{"compound": "VHfS4", "space_group": "P-6m2", "system": "on the lattice of WHfS4", "method": "LDA", "calculated band gap [eV]": 0.00}
{"compound": "BaAuIn2Si", "space_group": "I4mm", "method": "r2SCAN", "calculated band gap [eV]": 0.00}
{"compound": "InAl5As3P3", "space_group": "P3m1", "system": "-2% biaxial strain in the (0001) plane", "method": "LDA", "calculated band gap [eV]": 0.35}
{"compound": "Cu2SnSiO6", "space_group": "Pmm2", "method": "HISS", "remark": "not the ground state", "calculated band gap [eV]": 3.75}
{"compound": "wurtzite CdS", "space_group": "P6_3mc", "system": "-1% uniaxial strain along [11-20]", "experimental value": "unstrained CdS (P63mc): band gap = 2.58 eV (at 1.3 K)", "method": "HSE06", "calculated band gap [eV]": 1.97}
{"compound": "Ba3FeBi2O9", "space_group": "P-3m1", "system": "+6.75% shear strain between [11-20] and [1-100]", "method": "r2SCAN", "calculated band gap [eV]": 0.00}
{"compound": "SrCuZn", "space_group": "P4/nmm", "method": "HSE06", "calculated band gap [eV]": 0.00}
{"compound": "Sn4BN3", "space_group": "Pm-3m", "method": "HSE06", "calculated band gap [eV]": 0.00}
{"compound": "TaW2Ru", "space_group": "F-43m", "method": "HSEsol", "calculated band gap [eV]": 0.00}
{"compound": "MgZrIrTl", "space_group": "F-43m", "method": "SCAN", "calculated band gap [eV]": 0.86}
{"compound": "AuGeAs2", "space_group": "C2/m", "system": "+1.5% biaxial strain in the (010) plane, other dimensions held", "method": "r2SCAN", "calculated band gap [eV]": 0.00}
{"compound": "TiSHBr", "space_group": "R3m", "method": "DD-r2SCANH", "calculated band gap [eV]": 1.96}
{"compound": "AgLa2C3O9F", "space_group": "P-6m2", "method": "HSE06", "calculated band gap [eV]": 4.87}
{"compound": "chalcopyrite CuGaSe2", "experimental value": "band gap = 1.7 eV (chalcopyrite)", "method": "LDA", "calculated band gap [eV]": 0.16}
{"compound": "CdZn3Se2Te2", "space_group": "R3m", "system": "+0.75% uniaxial strain along [11-20]", "method": "HSE06", "calculated band gap [eV]": 0.88}
{"compound": "Ti4PAsBiSb", "space_group": "P2/m", "system": "+3% biaxial strain in the (001) plane", "method": "HSE06", "calculated band gap [eV]": 0.00}
{"compound": "Sc2HfCu", "space_group": "P4/mmm", "method": "HSE12s+SOC", "calculated band gap [eV]": 0.00}
{"compound": "CdZn4Se4Te", "space_group": "R3m", "system": "at 0.5 GPa", "method": "HSE06", "calculated band gap [eV]": 0.68}
{"compound": "HfZr3V4Ge4", "space_group": "I4mm", "method": "HISS", "calculated band gap [eV]": 0.00}
{"compound": "TiCu3Al2", "space_group": "P4/mmm", "method": "r2SCAN", "calculated band gap [eV]": 0.00}
{"compound": "Sr2YNbO6", "space_group": "C2/m", "experimental value": "Sr2YNbO6 (P21/c): band gap = 3.9 eV (powder, diffuse reflectance)", "method": "SCAN0", "calculated band gap [eV]": 5.94}
{"compound": "BaAlIn3", "space_group": "I4mm", "system": "on the lattice of BaMgIn3", "method": "HSEsol", "calculated band gap [eV]": 0.00}
{"compound": "In2Ga3P2As3", "space_group": "Imm2", "system": "+1% biaxial strain in the (001) plane", "method": "r2SCAN", "calculated band gap [eV]": 0.70}
{"compound": "PtTe2", "space_group": "P-3m1", "system": "-0.5% uniaxial strain along [11-20]", "experimental value": "PtTe2 (layered 1T, P-3m1): band gap = 0.5 eV (monolayer, scanning tunneling spectroscopy)", "method": "HSE06", "calculated band gap [eV]": 0.00}